Simulation summary

compound & space group & case & method & remark & result & experiment \\
\hline
orthorhombic SrCuO₂ & - & (010)-plane biaxial strain: -3% & PET-OMAD-S (machine-learned potential) & without LO-TO splitting & highest Γ-point phonon frequency 638 cm-1 & unstrained SrCuO2 (Cmcm): highest zone-centre phonon 580 cm⁻¹ (single crystal, polarized far-infrared reflectivity fit) \\
Ru₃CN₂ & Amm2 & - & vdW-DF2 & - & average volume per atom 12.0 A^3/atom & - \\
monoclinic SiAs & - & at 3 GPa & rVV10 & - & lowest zone-center optical phonon frequency (negative if imaginary) 67.28 cm-1 & - \\
Mg3ZnS4 & R3m & - & HSE06 & - & calculated minimum direct energy gap 3.905 eV & - \\